With r2SCAN+rVV10, we obtain for Fe4O5(OH)3 (P1, #1) a net moment of 0.00 μB per atom. With GGA-PBE, we obtain for ScFeC (P42/mmc) a largest atomic moment of 0.85 μB, a magnetisation of 0.00 T, a size of the spin polarisation at Fermi level of 0.0 % and a lead of parallel spins over the best other order of -27 meV per magnetic atom. With r2SCAN meta-GGA, we obtain for Cs2VF6 (I4/mmm, #139) a density of 3.94 g/cm³, an energy above competing phases of -40 meV/atom and a cohesive energy of 4.50 eV/atom. Calculations on rhombohedral Ba2BiTaO6 with r2SCAN meta-GGA yield a density of 8.00 g/cm³, an energy above competing phases of 10 meV/atom and a cohesive energy of 5.91 eV/atom. With r2SCAN meta-GGA, we obtain for CsCr5Se8 (Immm) a volume of 22.6 Å³ per atom. With HSE06 hybrid DFT, we obtain for KCuTe (P63/mmc, #194) a theoretical band gap of 1.61 eV. With HSE06 hybrid DFT, we obtain for Cs2HfO3 (Cmcm, #63) an energy of formation of -2.50 eV per atom. Calculations on corundum-type cobalt sesquioxide with r2SCAN meta-GGA yield a theoretical least direct gap of 1.41 eV. Calculations on PtF4 (platinum(IV) fluoride) (I41/a, #88) (no spin) with r2SCAN meta-GGA yield an energy of formation of -1.34 eV per atom. When PtF4 (Fdd2) is measured, the formation enthalpy is -681.2 kJ/mol (at 298 K, by solution calorimetry). Calculations on K2Cu2TiSe4 (P222, #16) with r2SCAN meta-GGA yield a density of 4.31 g/cm³, an energy above competing phases of 25 meV/atom and a cohesive energy of 3.79 eV/atom. With r2SCAN meta-GGA, we obtain for TaAuZn (P63/mmc) a net moment of 0.00 μB per atom. With r2SCAN meta-GGA, we obtain for UB (Cmcm, #63) an energy of formation of -0.40 eV per atom. With r2SCAN meta-GGA, we obtain for Mn2Ni4InSn (P4/mmm) a net moment of 1.14 μB per atom. Calculations on SrZnO2 (strontium zincate) (Pnma, #62) with r2SCAN+rVV10 yield an energy of formation of -2.38 eV per atom. With HSE06 hybrid DFT, we obtain for pyrite-type manganese ditelluride a theoretical least direct gap of 0.67 eV. With HSE06 with spin-orbit coupling, we obtain for BeScAlS4 (Pnma) an excess of the least direct gap over the band gap by HSE06 with spin-orbit coupling of 0.00 eV and a narrowing of HSE06's band gap by spin-orbit coupling of 0.00 eV. Calculations on ZrCl4 (zirconium(IV) chloride) (Pca21, #29) with r2SCAN+rVV10 yield a net moment of 0.00 μB per atom. With r2SCAN meta-GGA, we obtain for NbO2 (niobium(IV) oxide) (I41/amd, #141) a density of 5.85 g/cm³, an energy above competing phases of 72 meV/atom, a cohesive energy of 6.76 eV/atom and a states at Fermi level of 0.24 per eV per atom. In experiments on NbO2 (I41/a), the density is 5.9 g/cm³ (single crystal, 293 K). In experiments on NbO2 (tetragonal, I41/a), the cohesive energy is 6.9272 eV per atom (0 K). With PBEsol, quasi-harmonic to first order, we obtain for KRh2GeP (Pnma, #62) a mean linear thermal expansion at 300 K by PBEsol of 18.7 10⁻⁶/K and a mean Grüneisen parameter at 300 K by PBEsol of 0.97. Calculations on Si2H6IBr (P21) with r2SCAN+D4 yield an energy of formation of -0.18 eV per atom. With r2SCAN meta-GGA, we obtain for KIr4Zn2P2 (P4/mmm) a density of 10.71 g/cm³, an energy above competing phases of 56 meV/atom, a cohesive energy of 4.80 eV/atom and a states at Fermi level of 0.35 per eV per atom. Calculations on MgTe (magnesium telluride) (F-43m, #216) with r2SCAN+rVV10 yield a net moment of 0.00 μB per atom. With r2SCAN meta-GGA, we obtain for Hf2TaN3 (P63/mmc, #194) a bulk modulus of 305 GPa. With r2SCAN meta-GGA, we obtain for LuRh5 (P6/mmm, #191) an energy of formation of -0.28 eV per atom. Calculations on KVO2 (I-42d) with r2SCAN meta-GGA yield a volume of 15.5 Å³ per atom. With HSE06 hybrid DFT, we obtain for NaAl3P2Se2 (P-4m2, #115) a theoretical least direct gap of 2.61 eV. With r2SCAN meta-GGA, we obtain for BaSrMn3As4 (Amm2) an energy of formation of -0.96 eV per atom. With r2SCAN meta-GGA, we obtain for V3Cr2B2C3 (Cmmm, #65) an energy of formation of -0.54 eV per atom. Calculations on Cr(OH)Br2·H2O (Cm, #8) with r2SCAN+U+rVV10 yield a density of 3.69 g/cm³ and an energy above competing phases of 47 meV/atom. Calculations on GdB4 (gadolinium tetraboride) (P4/mbm, #127) with r2SCAN meta-GGA yield an energy of formation of -0.65 eV per atom. Calculations on TlMgGaO4 (R3m, #160) with r2SCAN meta-GGA yield an energy of formation of -1.86 eV per atom. With HSEsol, we obtain for KMgInAs2 (I-4m2, #119) an energy above competing phases of 18 meV/atom.